Calculated properties

SrPb2Bi (space group P4/mmm)
functional: vdW-DF3-opt1
calculated E_gap: 0.0 eV

Na2Ga2OSe3 (space group C2)
functional: TASK
calculated E_gap: 3.5 eV

Hg3 Mg1 Te5 Zn1 (space group R3m, No. 160), ε_[112̄0] = +2.4%, uniaxial
functional: HISS
calculated E_gap: 0.8 eV

As1 Cl2 P1 Te2 (space group Pm, No. 6)
functional: HLE17
calculated E_gap: 1.2 eV

Br2 Mg1 (space group R3̄m, No. 166), lattice parameters set to MgCl₂ values
functional: LDA
calculated E_gap: 4.4 eV
observed: unstrained Br2 Mg1 (P-3m1): band gap 8.2 eV

Cd1 Cu1 Ga1 S3 (space group Cm, No. 8)
functional: HSE06
calculated E_gap: 1.4 eV

Ga5 P4 Sb1 (space group R3m, No. 160), at 4.5 GPa
functional: HISS+SOC
calculated E_gap: 0.5 eV

Ag2 Ca3 (space group P3̄m1, No. 164)
functional: r²SCAN+SOC
calculated E_gap: 0.0 eV

Ge6 Si3 Sn1 (space group Cm, No. 8), shear strain of +3.38% between the [010] and [100] directions
functional: WC
remark: doubtful: the gap is so narrow that the bands may be crossed or inverted
calculated E_gap: 0.1 eV

As1 Ga4 N2 P1 (space group Pmm2, No. 25)
functional: r2SCAN
calculated E_gap: 0.0 eV

Cu2 K2 S4 Th1 (space group C2/m, No. 12)
functional: r²SCAN+D3(BJ)
calculated E_gap: 1.3 eV
observed: optical gap 2.17 eV (at an unstated temperature, by optical spectroscopy)

Ba2AlBiO6 (space group Fm-3m)
functional: HSE06
calculated E_gap: 1.5 eV

Be2 Cd2 Hg1 Te5 (space group R3m, No. 160)
functional: TPSS
calculated E_gap: 0.8 eV

Al1 Sb1 (space group P4₂/mnm, No. 136), lattice parameters set to GaSb values
functional: r2SCAN
calculated E_gap: 1.1 eV
observed: unstrained Al1 Sb1 (phase not stated): band gap 1.6 eV (indirect, conduction minimum at X)

Cu1 Fr2 I6 Mo1 (space group Fm3̄m, No. 225), at 0.5 GPa
functional: PBE0
remark: not the ground state; doubtful: the step to a band edge, which was taken from another method's bands, may not hold here
calculated E_gap: 2.1 eV

antiperovskite Ti₃InN
functional: rVV10
calculated E_gap: 0.0 eV

Ge1 H1 (space group R3̄m, No. 166), lattice parameters set to SiH values
functional: rev-vdW-DF2
calculated E_gap: 1.4 eV

Cd4 Mg1 S5 (space group R3m, No. 160), (112̄0) biaxial strain, ε = -1.2%
functional: PBE0
calculated E_gap: 3.0 eV

Na2 Rb2 Se1 Te1 (space group P4mm, No. 99)
functional: r²SCAN0
calculated E_gap: 3.7 eV

VCuAl (space group I4mm), on the lattice of TaCuAl
functional: r²SCAN+SOC
calculated E_gap: 0.0 eV

Al1 Ga1 Se3 (space group R3c, No. 161)
functional: HSE06
calculated E_gap: 0.9 eV

SnS2 (space group R-3m)
functional: DD-r²SCANH
calculated E_gap: 2.3 eV
observed: SnS2 (P-3m1): band gap 2.34 eV (indirect absorption edge at 5-300 K)

Al2 Ge1 Mg1 N4 (space group I4̄, No. 82)
functional: r2SCAN
calculated E_gap: 3.6 eV

Al1 In4 P1 Sb4 (space group I4̄m2, No. 119)
functional: PBEsol
calculated E_gap: 0.0 eV

Ni1 Si2 (space group P4/mmm, No. 123)
functional: PBEsol+DMFT
calculated E_gap: 0.0 eV

BaCuGe3 (space group I4mm)
functional: HISS
calculated E_gap: 0.0 eV

Pt2 Sc3 Zn1 (space group P4/mmm, No. 123)
functional: HISS
calculated E_gap: 0.0 eV

Ag1 V3 (space group Cmmm, No. 65)
functional: r2SCAN
calculated E_gap: 0.0 eV

B1 SrSe
functional: DSH
calculated E_gap: 3.7 eV
observed: optical gap 3.73 eV (NaCl type, 300 K, absorption edge)

Ti3Fe2Ga3 (space group P-62m)
functional: HSE06
calculated E_gap: 0.0 eV

Ag1 Hf1 Pt2 (space group P4/mmm, No. 123)
functional: HSE06
calculated E_gap: 0.0 eV

HfW2O8 (space group P-3m1), +0.8% biaxial strain in the (0001) plane
functional: HSE06+D3
calculated E_gap: 5.3 eV